Benchmark for InTe (I4/mcm)

### Band gap
| source | value | notes |
|---|---|---|
| lab | 0.4 eV | tetragonal TlSe-type, 77 K, scanning tunnelling spectroscopy |
| lab | 0.22 eV | polycrystal, optical absorption |
| DFT (r2SCAN) | 0.20 eV | calculated |
| MS2 | 0.00 eV | calculated |
| LAK | 0.73 eV | calculated |
| hybrid DFT (HSE06) | 0.00 eV | calculated |
| optB88-vdW | 0.00 eV | calculated |
| HSE06+D3 | 0.00 eV | calculated |
| revPBE | 0.00 eV | calculated |
| revTPSS | 0.00 eV | calculated |
| HSE03 | 0.00 eV | calculated |
| DFT (PBE) | 0.00 eV | calculated |
| DFT-LDA | 0.00 eV | calculated |
| WC | 0.00 eV | calculated |
| HSEsol | 0.00 eV | calculated |
| DFT (PBEsol) | 0.00 eV | calculated |

### Formation energy
| source | value | notes |
|---|---|---|
| lab | -17.2 kcal/mol, or -0.373 eV/atom | formation enthalpy, 298 K |
| HSEsol | -0.354 eV/atom | calculated |
| MACE-MPA-0 (machine-learned potential) | -0.318 eV/atom | calculated |
| DFT (PBEsol) | -0.253 eV/atom | calculated |
| DFT-LDA | -0.269 eV/atom | calculated |
| SevenNet-0 (machine-learned potential) | -0.319 eV/atom | calculated |
| PET-OMAD-S (machine-learned potential) | -0.256 eV/atom | calculated |
| DFT (r2SCAN) | -0.387 eV/atom | calculated |
| DFT (PBE) | -0.289 eV/atom | calculated |
| SevenNet-l3i5 (machine-learned potential) | -0.297 eV/atom | calculated |
| r2SCAN+SOC | -0.38 eV/atom | calculated |
| PET-MAD-S 1.6 (machine-learned potential) | -0.397 eV/atom | calculated |
| HSE06+D3 | -0.345 eV/atom | calculated |

### Density
| source | value | notes |
|---|---|---|
| lab | 6.29 g/cm³ | 298 K |
| DFT (PBEsol) | 6.609 g/cm³ | calculated |
| HSE06+D3 | 6.76 g/cm³ | calculated |
| HSEsol | 6.45 g/cm³ | calculated |